Calculated properties

DFT-r2SCAN run on ordered InAs0.25Sb0.75 (I-42m), neutral In_As defect, 32-site supercell finished: mean outward displacement of first-shell atoms from the defect site = 0.139 Å, largest displacement magnitude among host-lattice atoms = 0.177 Å
DFT-HSE06 run on YbH2O2Cl (P2_1/m) (remark: doubtful; 4f levels left out) finished: calculated band-gap energy = 6.27 eV
DFT-r2SCAN run on Hg2SiTe4 (I-42m), neutral V_Si defect, 35-site supercell finished: mean outward displacement of first-shell atoms from the defect site = -0.259 Å, largest displacement magnitude among host-lattice atoms = 0.447 Å
r2SCAN+D3(BJ) run on NbTe2 (P-6m2), freestanding sheet, 1 monolayer finished: density of states within about 0.2 eV of the Fermi energy = 0.976 states/eV per atom
DFT-PBEsol run on AgLaAsF, (100)-oriented film, approximately 8 Å thick, indexed in the unit cell of the ordered structure finished: work function φ = 3.69 eV
DFT-r2SCAN run on RuNb8, (101)-oriented film, ≈9-Å-thick layer, film plane {310} in the underlying cubic frame, outermost Nb exchanged for Zr finished: work function φ = 3.27 eV
PBEsol+SOC run on fergusonite NbGdO4, Ir_Nb defect, 1 of 4 replaced (remark: doubtful) finished: calculated largest gap near EF = 1.136 eV, calculated gap between the highest occupied and lowest unoccupied levels = 0.314 eV [observed: NbGdO4 (C2/c): optical gap 4.93 eV (from a fit that allows for excitons, at an unstated temperature, by diffuse reflectance, on a powder)]
vdW-DF3-opt2 run on Cu5Al (P-62m), (10-10) surface, 3.8 Å film (remark: doubtful: it includes the strain energy of another functional's geometry) finished: surface formation energy = 1.85 J m⁻²